{"compound": "CoPtPdNi intermetallic", "space_group": "P2/m, no. 10", "method": "LDA", "DOS near E_F (about ±0.2 eV) [states/eV per atom]": 1.385, "average v_F [10⁵ m/s]": 2.598, "spin polarization near the Fermi level [%]": -71.94, "largest atomic spin magnetic moment [μ_B]": 2.001}
{"compound": "potassium chromium selenide (KCrSe2)", "space_group": "R-3m, no. 166", "method": "PBEsol+SOC", "net magnetization [Bohr magnetons per atom]": 0.75, "expt.": "saturation moment per atom = 0.6825 μB (in a saturating field, 2 K, vibrating-sample magnetometry)"}
{"compound": "zirconium oxide (Zr27O49)", "space_group": "P3m1, no. 156", "system": "(11-20) in-plane biaxial strain of +1.6%, no out-of-plane cell relaxation", "method": "vdW-DF-cx", "remark": "doubtful: the cells may differ in a second way, such as a distortion that only some of them made, so their differences needn't come from the stated change", "DOS near E_F (about ±0.4 eV) [states/eV per atom]": 0.187}
{"compound": "C2H8N6NiS2", "space_group": "P21/c", "method": "r2SCAN+rVV10", "mean atomic volume [A^3/atom]": 9.7, "expt.": "volume = 10.35 Å³/atom (293 K, diffraction)"}
{"compound": "MgAg2SnTe3Se", "space_group": "Ama2, no. 40", "method": "r²SCAN", "remark": "doubtful: the gap is so narrow that the bands may be inverted", "orientationally averaged effective hole mass (harmonic average) [mₑ]": 0.175}
{"compound": "Pd7Ag4 intermetallic", "space_group": "C2/m, no. 12", "method": "PBEsol", "mean atomic volume [A^3/atom]": 15.2}
{"compound": "La2PdHgSb2O2", "space_group": "P-4m2", "method": "MS-PBEl", "remark": "doubtful: it includes the strain energy of another functional's geometry", "E_form [eV atom⁻¹]": -1.75}
{"compound": "Zn5Se4Te", "space_group": "R3m", "method": "r²SCAN", "average electron effective mass [mₑ]": 0.12}